DFT results

At the DFT-PBEsol level, ordered Ge<sub>0.2</sub>Si<sub>0.8</sub>C [I-4, No. 82] (using the SnSi<sub>4</sub>C<sub>5</sub> cell parameters) (remark: doubtful) shows an effective mass of electrons of 0.31 m_e. According to LAK, GeSb2S2Te2 [R3m] (remark: doubtful: the gap is so narrow that the bands may be inverted) has an effective mass of electrons of 0.07 m_e. According to DFT (r2SCAN), YInAl2N4 [P4/mmm] has an effective mass of electrons of 0.19 m_e. At the WC level, GaInZn<sub>3</sub>O<sub>6</sub> [R3m, No. 160] shows an effective mass of electrons of 0.18 m_e. When GaInZn3O6 (R-3m) is measured, the electron mass is 0.2 m_e (Seebeck coefficient against carrier density).